Calculated properties

Calculations on hafnium replacing strontium in SrCa₅ (C2/m) (1 in every 6 substituted) with DFT-PBE yield a lattice constant a of 6.778 Å, a lattice constant b of 11.82 Å, a lattice constant c of 6.783 Å, a mean distance from the doped site to its 12 nearest neighbours of 3.733 Å and a change in volume per atom of -3.071 %. Calculations on ordered GeS₀.₅Te₀.₅ (Cm) with DFT (LDA) yield a lattice constant a of 7.011 Å, a lattice constant b of 3.945 Å and a lattice constant c of 6.743 Å. Calculations on gold replacing platinum in PtNiSi₂ (P4mm) (25% Au substitution) with DFT-PBEsol yield a lattice constant a of 3.283 Å, a lattice constant c of 4.875 Å, a mean distance from the doped site to its 6 nearest neighbours of 2.537 Å and a change in volume per atom of 1.595 %. With DFT-PBEsol, we obtain for HfWCo (Fmmm) a lattice constant a of 4.909 Å, a lattice constant b of 8.517 Å, a lattice constant c of 8.631 Å, a density of 15.51 g/cm³, a mean distance to the nearest neighbour of 2.543 Å and a shortest distance between two atoms of 2.455 Å. As measured, MgGeO3 (R-3) has a = 4.937, c = 13.741 Å (298 K, X-ray powder diffraction) and a density of 4.97 g/cm³ (ilmenite). With DFT-PBE, we obtain for ilmenite-type MgGeO3 (R-3) a lattice constant a of 5.011 Å, a lattice constant c of 13.93 Å, a density of 4.769 g/cm³, a mean distance to the nearest neighbour of 1.921 Å and a shortest distance between two atoms of 1.891 Å. In the lab, Ni3Te2 (P21/m) shows a = 7.538, b = 3.793, c = 6.088 Å (database entry of the structure in J. Alloys Compd. 376, on the paper's own axes). Calculations on Ni₃Te₂ (P2₁/m) with DFT-PBEsol yield a lattice constant a of 6.014 Å, a lattice constant b of 3.746 Å, a lattice constant c of 7.425 Å, a density of 8.566 g/cm³, a mean distance to the nearest neighbour of 2.510 Å and a β of the conventional cell of 91.76 °. With DFT (LDA), we obtain for Pb substituting for Ba in BaTiO3 (Amm2) (1 in 8) a lattice constant a of 3.919 Å, a lattice constant b of 5.581 Å, a lattice constant c of 5.596 Å, a mean distance from the doped site to its 12 nearest neighbours of 2.788 Å and a change in volume per atom of -0.254 %. With DFT-PBE, we obtain for O substituting for N (next to 3 Ga and 3 Y) in YScGaN3 (P3m1) (under -3% of biaxial strain in the (0001) plane, 1 in 12) a lattice constant a of 3.170 Å, a lattice constant c of 7.929 Å, a mean distance from the doped site to its 6 nearest neighbours of 2.319 Å and a change in volume per atom of 0.581 %. Experimentally, Cs2TeCl6 (Fm-3m) has a = 10.45 Å (J1_1 (K2PtCl6 type)) and a density of 3.5 g/cm³. Calculations on vacancy-ordered double perovskite Cs2TeCl6 (Fm-3m) with DFT-PBEsol yield a lattice constant a of 10.44 Å, a density of 3.538 g/cm³, a mean distance to the nearest neighbour of 2.800 Å and a shortest distance between two atoms of 2.546 Å. With DFT-PBE, we obtain for vanadium replacing hafnium (site 4 of 5) in Hf₅NbCN₅ (P3m1) (1 in every 15 substituted) a lattice constant a of 3.206 Å, a lattice constant c of 15.66 Å, a mean distance from the doped site to its 6 nearest neighbours of 2.265 Å and a change in volume per atom of -1.065 %. Experimentally, ZnSnSb2 (I-42d) has a = 6.284, c = 12.556 Å (295 K, powder XRD). Calculations on chalcopyrite-type ZnSnSb₂ with DFT (LDA) yield a lattice constant a of 6.220 Å and a lattice constant c of 12.50 Å. With DFT-PBEsol, we obtain for tin replacing silicon (site 1 of 4) in TiTaSi₄ (C2) (1 in every 20 substituted) a lattice constant a of 3.547 Å, a lattice constant b of 13.71 Å, a lattice constant c of 3.603 Å, a mean distance from the doped site to its 6 nearest neighbours of 2.656 Å and a change in volume per atom of 2.359 %. Calculations on phosphorus replacing tellurium (site 3 of 3) in ordered GaTe₀.₇₅Se₀.₂₅ (P-3m1) (1 in every 18 substituted) with r²SCAN+D3(BJ) yield a lattice constant a of 3.989 Å, a lattice constant c of 32.93 Å, a mean distance from the doped site to its 3 nearest neighbours of 2.319 Å and a change in volume per atom of -2.030 %. With DFT-PBE, we obtain for copper replacing magnesium in MgF₂ (Imma) (1 in every 8 substituted) a lattice constant a of 3.893 Å, a lattice constant b of 6.557 Å, a lattice constant c of 8.648 Å, a mean distance from the doped site to its 5 nearest neighbours of 2.010 Å and a change in volume per atom of -1.229 %. Calculations on hafnium replacing indium (site 1 of 2) in In₂AlP₃ (P3m1) (1 in every 8 substituted) with DFT-r2SCAN yield a lattice constant a of 4.063 Å, a lattice constant c of 10.02 Å, a mean distance from the doped site to its 4 nearest neighbours of 2.496 Å and a change in volume per atom of -0.034 %. With DFT-r2SCAN, we obtain for Pb₃S₂Se (I4/mmm) a lattice constant a of 4.276 Å and a lattice constant c of 18.13 Å. Calculations on Mg substituting for Mn in MnTiO3 (R3c) (1 in 8) with DFT-PBEsol yield a lattice constant a of 5.102 Å, a lattice constant c of 13.80 Å, a mean distance from the doped site to its 6 nearest neighbours of 2.097 Å and a change in volume per atom of -0.191 %. With DFT-PBEsol, we obtain for barium replacing strontium in SrNb₃O₆ (R3m) (1 in every 7 substituted) a lattice constant a of 12.02 Å, a lattice constant c of 2.828 Å, a mean distance from the doped site to its 8 nearest neighbours of 2.675 Å and a change in volume per atom of 0.373 %. As measured, Mg3B2O6 (Pnnm) has a = 4.497, b = 5.398, c = 8.416 Å (diffraction, on the paper's own axes). With DFT-PBEsol, we obtain for kotoite-type Mg₃B₂O₆ a lattice constant a of 4.507 Å, a lattice constant b of 5.391 Å and a lattice constant c of 8.437 Å. Calculations on ZrTiN2 (R-3m) with DFT-PBE yield a lattice constant a of 3.141 Å and a lattice constant c of 15.29 Å. With DFT-PBEsol, we obtain for cadmium replacing gallium in YGa₂ (P6/mmm) (1 in every 16 substituted) a lattice constant a of 4.343 Å, a lattice constant c of 3.669 Å, a mean distance from the doped site to its 3 nearest neighbours of 2.552 Å and a change in volume per atom of -1.894 %. With r²SCAN+D3(BJ), we obtain for ZrTiS2Se2 (Pm) a lattice constant a of 5.930 Å, a lattice constant b of 3.606 Å and a lattice constant c of 6.249 Å. As measured, GaF3 (trigonal, R-3c) has a density of 4.47 g/cm³ (heated in F2 at 630 C). Calculations on GaF₃ (Pm-3m) with DFT-PBEsol yield a lattice constant a of 3.821 Å, a density of 3.771 g/cm³, a mean distance to the nearest neighbour of 1.911 Å and a mean distance from Ga to its 6 nearest neighbours of 1.911 Å. Calculations on P substituting for S (5-fold site) in covellite CuS (P63/mmc) (1 in 18) with DFT-PBEsol yield a lattice constant a of 3.741 Å, a lattice constant c of 16.21 Å, a mean distance from the doped site to its 5 nearest neighbours of 2.193 Å and a change in volume per atom of -0.044 %. Calculations on silver replacing lead (site 2 of 2) in ordered PbHf₀.₅Ti₀.₅O₃ (R3m) (25% Ag substitution) with DFT-PBEsol yield a lattice constant a of 5.617 Å, a lattice constant c of 13.95 Å, a mean distance from the doped site to its 3 nearest neighbours of 2.242 Å and a change in volume per atom of -2.962 %. Experimentally, MgTiO3 (R-3) has a = 5.05, c = 13.93 Å (E2_2). With DFT-r2SCAN, we obtain for geikielite (MgTiO₃) a lattice constant a of 5.055 Å and a lattice constant c of 13.87 Å. With DFT-r2SCAN, we obtain for Se substituting for S (site 4 of 5) in a sheet of Nb2W2MoS10 (1 in 20) a lattice constant a of 3.270 Å, a lattice constant b of 14.26 Å, a height between the outermost atoms of 3.288 Å, a mean distance from the doped site to its 3 nearest neighbours of 2.574 Å and a change in area per atom of 0.383 %. With DFT-PBEsol, we obtain for oxygen replacing carbon (site 1 of 3) in HfTa₄C₅ (R-3m) (1 in every 20 substituted) a lattice constant a of 3.163 Å, a lattice constant c of 38.66 Å, a mean distance from the doped site to its 6 nearest neighbours of 2.327 Å and a change in volume per atom of -0.021 %. Calculations on Ge substituting for Si in beta-Si3N4 (P63/m) (1 in 12) with DFT-PBEsol yield a lattice constant a of 7.658 Å, a lattice constant c of 2.925 Å, a mean distance from the doped site to its 4 nearest neighbours of 1.823 Å and a change in volume per atom of 1.380 %. With PBE+D3(BJ), we obtain for sulfur replacing iodine (site 1 of 2) in β-BiI (C2/m) (1 in every 12 substituted) a lattice constant a of 14.31 Å, a lattice constant b of 4.333 Å, a lattice constant c of 10.57 Å, a mean distance from the doped site to its 2 nearest neighbours of 2.615 Å and a change in volume per atom of -2.606 %. Calculations on TeSe₅ (C2) with PBE+D3(BJ) yield a lattice constant a of 7.114 Å, a lattice constant b of 4.078 Å, a lattice constant c of 10.56 Å and a β of the conventional cell of 90.64 °. Calculations on chlorine replacing oxygen (site 1 of 2) in LuIn₂GaO₆ (R3) (1 in every 24 substituted) with DFT-PBE yield a lattice constant a of 5.514 Å, a lattice constant c of 14.79 Å, a mean distance from the doped site to its 4 nearest neighbours of 2.537 Å and a change in volume per atom of 3.615 %.